Calculated properties

Compound  Space group  Case  Theory  Remark  Calculated band gap [eV]  lab value
olivine lithium iron(II) phosphate  -  -  HSEsol  -  4.0  -
zinc-blende copper monoiodide  -  lattice parameters and atomic positions from r2SCAN+rVV10  HSE06  -  2.7  band gap = 3.1 eV (zincblende)
K2Si4O9  P63/m  -  revPBE+D3  -  5.0  -
tetragonal potassium hyperoxide  I4/mmm, tetragonal  -  B3LYP  -  2.5  -
Ce15B8N25  R-3c  -  r2SCANh  -  0.3  -
In₂Na₂SiS₆  Cc, monoclinic  at the r²SCAN equilibrium geometry  G0W0@r2SCAN, plus r2SCAN's shift by spin-orbit coupling  -  4.2  band gap = 3.27 eV (monoclinic)
RDP (rubidium dihydrogen orthophosphate)  I4̄2d, tetragonal  -  vdW-DF2  -  5.0  -
RbPb2Br5  I4/mcm  on the r2SCAN+rVV10 structure  evGW0  -  4.9  optical gap = 3.36 eV (tetragonal (NH4)Pb2Br5 type, powder, 300 K, diffuse reflectance UV-Vis)
palladium thiophosphate (Pd₃P₂S₈)  P3̄m1, trigonal  lattice parameters and atomic positions from r2SCAN+rVV10  r2SCAN0  -  3.5  band gap = 2.12 eV
perovskite gadolinium manganite  -  -  PBE+U  -  0.6  optical gap = 1.2 eV (roughly, taken as an indirect gap, at an unstated temperature, from a Tauc plot of absorption, on a sol-gel sample)
cubic perovskite potassium trifluoronickelate  -  -  r2SCANh  -  5.3  band gap = 6.2 eV (cubic perovskite, approximate value)
ilmenite sodium metabismuthate  R3̄, rhombohedral  -  r2SCANh  -  2.6  band gap = 2.6 eV
ZrCuCsS₃  Cmcm, orthorhombic  at the r²SCAN equilibrium geometry  B3LYP  -  1.9  band gap = 1.42 eV (diffuse reflectance)
pyrope (Al₂Mg₃Si₃O₁₂)  -  -  LAK  -  6.3  band gap = 8.7 eV (pyrope, 300 K, normal-incidence specular reflectance)
Er₂Ba₃P₄S₁₆  Pbcn, orthorhombic  -  BLYP  4f levels left out  2.4  -
Ba₂B₆O₁₃H₄  P2₁, monoclinic  at the r²SCAN equilibrium geometry  QSGW  -  10.3  -
Pb5S2I6  C2/m  on the r2SCAN+rVV10 structure  G0W0@r2SCAN, plus r2SCAN's shift by spin-orbit coupling  -  2.3  optical gap = 2.0 eV (approximate value, reflection spectra)
HgCs₂Se₂  Pbam, orthorhombic  -  PBE  -  1.8  band gap = 2.9 eV (powder, diffuse reflectance)
PbCsI₂Br  Pnma, orthorhombic  -  PBEsol  -  1.7  -
half-Heusler CdLiP  F4̄3m, cubic  -  vdW-DF-cx  -  0.6  band gap = 1.3 eV (half-Heusler)
Li2CdGeS4  Pmn21  on the r2SCAN structure  G0W0@r2SCAN  -  4.1  band gap = 3.05 eV (powder, diffuse reflectance)
InCsCl₃  I4/m, tetragonal  lattice parameters and atomic positions from r2SCAN+rVV10  B3LYP  -  3.0  optical gap = 2.9 eV (charge-ordered distorted double perovskite, 300 K, optical absorbance in diamond anvil cell)
trigonal trimagnesium dibismuthide  -  -  r2SCAN, corrected for spin-orbit coupling  -  0.0  Mg3Bi2 (amorphous): band gap = 0.15 eV (film)
wurtzite magnesium telluride  -  lattice parameters and atomic positions from r2SCAN+rVV10  HLE17  -  3.5  band gap = 3.49 eV (β, wurtzite, direct)
orthorhombic praseodymium scandium oxide  -  at the r²SCAN equilibrium geometry  LC-ωPBE  4f levels left out  11.6  band gap = 4.74 eV
hexagonal lanthanum oxysulphide  -  at the r²SCAN equilibrium geometry  HSE06 with spin-orbit coupling  -  4.1  -
bismuth tetrathiophosphate (BiPS₄)  Ibca, orthorhombic  -  HSE06, corrected for spin-orbit coupling  -  2.1  -
delafossite silver indium oxide  -  at the r²SCAN equilibrium geometry  G0W0@r2SCAN  -  1.9  band gap = 1.9 eV (α, delafossite)
MnV2O4  Fd-3m  -  r2SCANh  -  1.7  -
cubic zinc monoselenide  -  at the r²SCAN equilibrium geometry  PBE0  -  3.0  band gap = 2.67 eV (300 K, direct)
C1b NiMnSb  -  -  r2SCANh  -  0.0  band gap = 0 eV (C1_b half-Heusler, metallic, no gap)
KAsSe₂  Cc, monoclinic  -  rVV10  -  1.2  -